DFT results

DFT-PBEsol run on ZnNaRbS2 [C2/c] finished: directionally averaged hole effective mass (harmonic mean) = 0.881 m₀
DFT-PBEsol run on LaGeAl [P6_3/mmc] finished: ρ_ph(300 K) in the ab plane = 32.83 uOhm cm, phonon-induced electrical resistivity in the c direction at room temperature = 57.20 uOhm cm, dimensionless electron–phonon coupling λ_el-ph = 0.193, mean free path of electrons at room temperature = 11.47 nm; vs lab value: LaGeAl (body-centred tetragonal, LaPtSi type, I41md): resistivity = 68 μΩ cm (single crystal, 300 K)